skutterudite NiAs3 was studied in revPBE, where its formation enthalpy equals -0.2 eV per atom.

TaW2Mo2C5 [P-6m2] was studied in DFT (PBEsol), where its DOS within ~0.4 eV of EF equals 0.295 states/eV per atom, its G_VRH equals 241.6 GPa, its Young's modulus E in the Hill approximation equals 595.6 GPa, its ω_max(Γ) of the simulation cell equals 746.1 cm-1, its relative energy vs. the P3m1 ordering with 7% heteroatomic pairs equals 0.063 meV atom⁻¹ and its Poisson's ratio νH in the Hill approximation equals 0.233.

KTi2TaO6 [P4mm] (using the KSc2TaO6 cell parameters) was studied in DFT (PBE) (remark: doubtful), where its highest spin moment of any atom equals 1.197 μB.

A sheet of BiSbSeTe2 was studied in PBE0@PBE (remark: doubtful), where its electron affinity equals 4.0 eV.

Within PET-MAD-S 1.6 (machine-learned potential), Nb2W2CN3 [Cmmm] is found to have a minimum optical phonon frequency ω_min at the Γ point (imaginary modes negative) of -96.39 cm-1.

Within rSCAN, a sheet of HfSn3S8 is found to have an E_vac − E_VBM of 7.0 eV.

Within GW (G0W0@LDA), tetragonal perovskite KNbO3 (+0.8% strain applied along the [100] axis) is found to have a calculated VBM–CBM gap of 2.8 eV.

ordered InTe0.25Se0.375S0.375 [P3m1] (+0.8% strain applied along the [1-100] axis) was studied in PBE+D3(BJ), where its E_strained − E_unstrained equals 0.299 meV atom⁻¹ and its uniaxial normal stress (compression negative) equals 0.420 GPa.

Within MACE-MPA-0 (machine-learned potential), ordered TiGe0.5Si1.5 [Amm2] is found to have a cell volume per atom of 15 Å³/atom.

Within SevenNet-l3i5 (machine-learned potential), ordered Au2S0.5Se0.5 [Amm2] is found to have a cell volume per atom of 24 Å³/atom.

MgZn2O3 [Cm] (-1% equibiaxial strain in (001)) was studied in PET-OMat-S (machine-learned potential), where its cell volume per atom equals 12 Å³/atom.

In the lab, unstrained ZrO2 (monoclinic, P21/c) shows a smallest direct gap of 5.3 eV (electron energy loss spectroscopy). Within DFT-LDA, anatase-type ZrO2 (+0.5% strain applied along the [001] axis) is found to have a calculated Eg^dir of 4.096 eV.

Within DFT (PBEsol), In3Al2NSb4 [R3m] is found to have a cell volume per atom of 28 Å³/atom.

Within PBE+D3, CdI2-type MgBr2 (+1% equibiaxial strain in (0001)) is found to have a cell volume per atom of 27 Å³/atom.

Within HSE06@PBE, cubic CaZrO3 [Pm-3m] (using the SrZrO3 cell parameters) is found to have a calculated VBM–CBM gap of 5.1 eV.

ordered GeS1.75Se0.25 [R3m] was studied in SevenNet-l3i5 (machine-learned potential), where its G_VRH equals 24.10 GPa, its Young's modulus E in the Hill approximation equals 61.41 GPa, its C11 equals 82.11 GPa, its C12 equals 26.87 GPa, its C13 equals 23.52 GPa and its C33 equals 95.68 GPa.

Within PET-OMAD-S (machine-learned potential), AuZnH2 [P4/mmm] (remark: doubtful: it relaxed to a cell whose proportions differ from the given one's by over 8%) is found to have a minimum optical phonon frequency ω_min at the Γ point (imaginary modes negative) of -525.8 cm-1.

ZrGeSi2O8 [P3m1] was studied in DFT (PBE), where its formation enthalpy equals -2.6 eV per atom.

Within HSE06@PBE, BeCd3S2Se2 [P3m1] is found to have a calculated Eg^dir of 1.812 eV.

Within DFT (PBE), SnO2 [P6_222] (at 6 gigapascals) (remark: doubtful) is found to have a lattice constant c of 7.238 angstrom.

Within DFT (r2SCAN), WO3 [P4/nmm] (+1.6% equibiaxial strain in (001)) is found to have an E_strained − E_unstrained of 10.38 meV atom⁻¹ and a mean biaxial stress (tension positive) of 7.717 GPa.

Experimentally, LiI (Fm-3m) has a band gap of 6.1 eV (NaCl structure). LiI [Fm-3m] was studied in DFT-LDA, where its calculated Eg^dir equals 4.679 eV.

LaYSc2O6 [P-3m1] was studied in DFT (PBEsol), where its calculated VBM–CBM gap equals 3.3 eV.

Within HSE06@PBE, B3As2Sb [Imm2] (using the B3P2Sb cell parameters) is found to have a calculated VBM–CBM gap of 1.3 eV.